At the DFT (PBE) level, rock-salt cerium(III) nitride shows a volume of 16.1 Å³ per atom. In the lab, it shows a volume of 15.73 Å³/atom (diffraction). According to HSE06+D3, CuI<sub>2</sub>Tl (I4/mcm) has a calculated least direct gap of 1.39 eV, a density of 7.37 g/cm³ and an energy above competing phases of 15 meV/atom. At the PBE spin-spin tensor level, the diamond NV⁻ colour centre shows a zero-field splitting D of 3033 MHz and a rhombic splitting E of 0.705 MHz. According to DFT (PBE), Pb<sub>3</sub>Y<sub>5</sub> (P6<sub>3</sub>/mcm) has a calculated band gap of 0.00 eV. According to r2SCAN+rVV10, rhombohedral zinc thioindate has a formation energy of -0.76 eV per atom. At the r2SCAN+U level, Bi<sub>2</sub>MnO<sub>6</sub> (P4<sub>2</sub>/mnm) shows a net magnetic moment of 0.00 μB per atom. At the HSE06 hybrid DFT level, Br<sub>3</sub>Na<sub>7</sub>O<sub>2</sub> (I4/mmm) shows a calculated band gap of 3.42 eV. At the r2SCAN meta-GGA level, O<sub>9</sub>Si<sub>4</sub>Tl<sub>2</sub> (P-3) shows a calculated least direct gap of 3.72 eV. At the r2SCAN meta-GGA level, Na<sub>3</sub>VO<sub>4</sub> (trisodium orthovanadate) (P-43n) shows a calculated least direct gap of 4.16 eV. At the r2SCAN meta-GGA level, BN: monolayer hexagonal BN with 1 C, 1 O and 1 H added, and 1 B and 2 N removed, structure aa0769 shows an energy from the start of -2.96 eV. At the r2SCAN meta-GGA level, Ir<sub>3</sub>PmSi<sub>2</sub> (Imma) (remark: 4f moments left out) shows a net magnetic moment of 0.00 μB per atom. According to r2SCAN meta-GGA, La<sub>2</sub>Ni<sub>2</sub>Zn (Immm) has a formation energy of -0.32 eV per atom.